Calculated properties

GGA-PBEsol run on MgBaAsH in P3m1 finished: elastic constant C13 = 24.30 GPa, elastic constant C33 = 36.69 GPa, elastic constant C44 = 36.37 GPa, Poisson's ratio νH in the Hill approximation = 0.216, isotropic aggregate VP = 4.135 km/s, transverse elastic wave velocity in the polycrystal = 2.489 km/s
GGA-PBEsol run on Ga2Ag2La in I4/mmm finished: elastic constant C33 = 118.9 GPa, elastic constant C44 = 40.18 GPa, directionally averaged bare plasma frequency = 5.420 eV, basal-plane Drude plasma energy ħω_p = 4.854 eV, Drude plasma frequency for light polarized along c = 6.403 eV, directionally averaged resistivity–mean free path product = 11.93 10⁻¹⁶ Ω m²
r2SCAN+D3(BJ)-ATM run on MgRb2Cl4 in I4/mmm finished: ΔEf = -2.30 eV/atom
PBEsol+SOC run on AlAuPd2 in P4/mmm finished: near-Fermi-level density of states (DOS, window half-width ≈ 0.2 eV) = 0.336 states/eV per atom, average Fermi velocity = 7.696 10⁵ m/s
r2SCAN+SOC run on PtTi3B4 in Pmmm finished: near-Fermi-level density of states (DOS, window half-width ≈ 0.2 eV) = 0.311 states/eV per atom
PBEsol+D3(BJ) run on orthorhombic SiS2, uniaxial [100] strain of -3% (remark: doubtful: it relaxed to a cell whose proportions differ from the given one's by over 8%) finished: lowest zone-centre optic mode frequency (negative when imaginary) = 97.85 cm-1
r2SCAN+D3(BJ)-ATM run on cubic ZrBaO3 in Pm-3m finished: lowest zone-centre optic mode frequency (negative when imaginary) = 107.0 cm-1, average high-frequency dielectric constant = 4.484, long-wavelength refractive index n∞ averaged over polarisation directions = 2.118, birefringence n∥ − n⊥ relative to the optic axis = 0.000; vs experimental value: electronic permittivity 4
PET-MAD-S 1.6+D3(BJ) (machine-learned potential) run on Ba2SF2 in P-3m1 finished: atomic volume = 24.7 A^3/atom
vdW-DF-C09 run on Mg2SrH6 in P4/mmm (remark: without LO-TO splitting) finished: highest-frequency Γ mode without LO–TO splitting = 1699 cm-1
r²SCAN run on ZnMgGeSiP4 in I-4 finished: ΔEf = -0.39 eV/atom
optB86b-vdW run on Zn4HgSSe4 in R3m (remark: doubtful: it includes the strain energy of another functional's geometry) finished: ΔEf = -0.58 eV/atom
r²SCAN run on AuIn3Sb4 in I-42m, lattice fixed to that of In3GaSb4 finished: mean nearest-neighbor separation = 2.733 angstrom, mean distance between the gold site and the 4 closest atoms = 2.671 angstrom
HSE run on BaThRbCsS4 in P2/m (remark: without LO-TO splitting) finished: highest-frequency Γ mode without LO–TO splitting = 284 cm-1
DFT-LDA run on Zn2MgO3 in I4/mmm, +0.8% equibiaxial strain in (001) finished: calculated band gap Eg = 1.57 eV; vs experimental value: Zn2MgO3 (alloy, P63mc): band gap 3.99 eV (film, optical transmission)
GGA-PBEsol run on Ag2Au2SnPbO4 in C2 finished: CBM effective mass = 0.41 m_e
GGA-PBEsol run on Pb2ClF5 in I4mm finished: ΔEf = -1.87 eV/atom
r²SCAN run on ZrNi2Cu in I4/mmm finished: bulk resistivity at room temperature = 13.9 uOhm cm
HSE run on AlCu2AgO4 in I-42m finished: magnetic moment = 0.25 μB per atom
GGA-PBEsol run on Rh2TaHf in P-1 finished: near-Fermi-level density of states (DOS, window half-width ≈ 0.4 eV) = 0.668 states/eV per atom, isotropic shear modulus μ (Hill approximation) = 47.42 GPa, aggregate Young's modulus Y (VRH) = 132.4 GPa, Γ-point frequency of the computational cell's topmost phonon branch = 211.8 cm-1, Poisson's ratio νH in the Hill approximation = 0.396, isotropic aggregate VP = 4.410 km/s
PET-OMAD-S (machine-learned potential) run on Ba2MgS3 in Immm (remark: without LO-TO splitting) finished: highest-frequency Γ mode without LO–TO splitting = 253 cm-1
r2SCAN+D3(BJ) run on Ga4BrCl3 in Cm (remark: doubtful: it relaxed to a cell whose proportions differ from the given one's by over 8%) finished: bulk modulus B = 19 GPa
HSE run on Ti2CSn in R-3m finished: near-Fermi-level density of states (DOS, window half-width ≈ 0.2 eV) = 0.434 states/eV per atom, average Fermi velocity = 5.041 10⁵ m/s
GFN1-xTB (tight binding) run on Ag3LiI4 in I-42m, +2% equibiaxial strain in (001) finished: atomic volume = 34.8 A^3/atom
v2-sregTM run on Ga5As4Sb in Imm2 finished: harmonic average of the effective mass of holes over crystal directions = 0.107 m_e